DFT results

Formula; Symmetry; Case; Functional; Remark; Result; lab value
FeGeSi; Cmmm, #65; -; PET-OMat-S (machine-learned potential); -; "GH 80.40 GPa; Hill-averaged Young's modulus 202.5 GPa"; -
glaserite-type K3NaCr2O8; -; under biaxial strain of +2% in the (10-10) plane; CHGNet 0.3.0 (machine-learned potential); -; cell volume per atom 17.5 Å³/atom; unstrained K3NaCr2O8 (P-3m1): volume 15.97 Å³/atom (diffraction)
Se; Pm-3m, #221; +3.6% equibiaxial strain in (001), other strain components zero; GGA-PBE; -; calculated band gap Eg 0.00 eV; unstrained Se (grey selenium): band gap 1.8 eV (300 K)
Th5Sb3; P63/mcm, #193; -; AM05; -; density of states N(E) averaged over approximately EF ± 0.4 eV 1.115 states/eV per atom; -
LiBaAs; P-6m2, #187; under biaxial strain of +2.4% in the (0001) plane; RPBE; without LO-TO splitting; highest-frequency Γ mode without LO–TO splitting 305 cm^-1; -
Hg2SSe; R-3m; -; MACE-MPA-0 (machine-learned potential); -; bulk modulus B0 60 GPa; -
PbWO5; Pc; -; GGA-PBE; -; mean Pb-site bond distance (CN = 5) 2.200 Å; -
FePO3; C2/m, #12; -; rev-vdW-DF2; not the ground state; average distance from the O site to the atoms in its nearest-neighbour shell 1.563 Å; -
TaNb2PO10; Pm, #6; -; r²SCAN; -; heat of formation -2.62 eV atom⁻¹; -
InGaSbAs3; P3m1, #156; -; GGA-PBE; -; "density 5.119 g/cc; mean NN distance 2.630 Å; cell length a 4.603 Å; lattice parameter c 9.390 Å; mean Sb-site bond distance (CN = 4) 2.665 Å"; -
Ni2OTe; P3m1; -; GGA-PBEsol; -; "density 7.341 g/cc; mean NN distance 2.028 Å; cell length a 3.415 Å; lattice parameter c 5.845 Å; average distance from the Ni site to the atoms in its nearest-neighbour shell 1.941 Å"; -
Ni3Fe; Pmmn, #59; -; GGA-PBE; -; "cell length a 4.058 Å; cell parameter along the b axis 5.026 Å; lattice parameter c 4.350 Å; density 8.681 g/cc; mean NN distance 2.488 Å; minimum first-shell distance around Ni 2.485 Å"; -
Zn3SeTe2; Imm2, #44; -; r²SCAN; -; hole effective mass (harmonic mean over directions) 0.253 mₑ; -
Pb2TiTaO6; P4/mmm, #123; uniaxial strain ∥ [100]: +1%; SevenNet-l3i5 (machine-learned potential); -; "E(ε) − E(0) 1.003 meV/atom; applied uniaxial stress (σ > 0 for tension) 2.395 GPa"; -
MnCu3; Cmmm, #65; uniaxial strain ∥ [010]: +0.75%; GGA-PBEsol; not the ground state; "cell length a 5.148 Å; cell parameter along the b axis 7.205 Å; lattice parameter c 2.578 Å; density 8.530 g/cc; mean NN distance 2.562 Å; minimum first-shell distance around Cu 2.562 Å"; -
MoCrC2; P63/mmc, #194; -; PET-OMat-S (machine-learned potential); -; "GH 238.3 GPa; Hill-averaged Young's modulus 582.3 GPa; C11 583.7 GPa; C12 169.3 GPa; C13 225.9 GPa; C33 769.6 GPa"; -